Calculated properties

revTPSS gives LaTe<sub>3</sub> (Cmcm) a cell volume per atom of 32 Å³ per atom.
Measurements on HgIn2Se4 (I-4) find a band gap of 1.45 eV. CAM-B3LYP predicts that HgIn<sub>2</sub>Se<sub>4</sub> (I-4) (based on the r²SCAN-rVV10 crystal structure) has a calculated E<sub>g</sub> of 3.8 eV.
In the lab, Se2Sn (P-3m1) shows a volume of 25.73 Å³/atom (diffraction). PET-MAD (a learned potential that was trained on r²SCAN), at its own relaxed structure and not DFT's gives 1T-Se<sub>2</sub>Sn (P-3m1) a cell volume per atom of 27 Å³ per atom.
DFT (PBEsol) gives Mo<sub>4</sub>O<sub>15</sub>Y<sub>2</sub> (P2<sub>1</sub>/c) an E<sub>f</sub> of -2.5 eV/atom.
Measurements on Cs2Hg6S7 (P42nm) find a = 14.063, c = 4.189 Å (tetragonal, 215 K). revPBE+D3 gives Cs2Hg6S7 (P42nm) a unit-cell edge length a of 14.055 Å and a unit-cell parameter c of 4.174 Å.
In experiments on O4RuSr2 (I4/mmm), a = 3.87, c = 12.74 Å (K2NiF4 type). B3LYP gives K2NiF4-type O<sub>4</sub>RuSr<sub>2</sub> a unit-cell edge length a of 3.914 Å and a unit-cell parameter c of 12.857 Å.
Experimentally, CdS (P63mc) has a Young's modulus of 42 GPa. Experimentally, CdS (hexagonal, P63mc) has a shear modulus of 15 GPa (polycrystal, 293 K) and a Poisson's ratio of 0.38 (293 K, polycrystal average from single-crystal data). vdW-DF3-opt2 gives zinc-blende CdS (F-43m) a polycrystalline shear modulus G of 16.0 GPa, an orientation-averaged Young's modulus of 44.1 GPa, an aggregate Poisson's ratio of 0.374, an elastic stiffness coefficient c<sub>11</sub> of 70.1 GPa, an elastic stiffness coefficient c<sub>12</sub> of 52.7 GPa and an elastic stiffness coefficient c<sub>13</sub> of 52.7 GPa.
DFT (PBEsol) gives Ge<sub>2</sub>MnNa<sub>2</sub>Se<sub>6</sub> (I4/mcm) a calculated minimum direct band gap of 0.99 eV.
Experiment gives GaZr2 (I4/mcm) a formation enthalpy of -160.2 kJ/mol, or -0.5535 eV/atom (powder, high-temperature direct synthesis calorimetry). vdW-DF3-opt2 predicts that GaZr<sub>2</sub> (I4/mcm) has an E<sub>f</sub> of -0.5 eV/atom.
In experiments on InKO6Te2 (Pnma), the volume is 16.01 Å³/atom (298 K, diffraction). HSEsol gives InKO<sub>6</sub>Te<sub>2</sub> (Pnma) a cell volume per atom of 16 Å³ per atom.
B3LYP gives NaCl-type LaP a calculated minimum direct band gap of 1.14 eV.
r²SCAN+rVV10 predicts that Se<sub>3</sub>Zr (P2<sub>1</sub>/m) has an energy required to separate the solid into free neutral atoms of 4.76 eV/atom.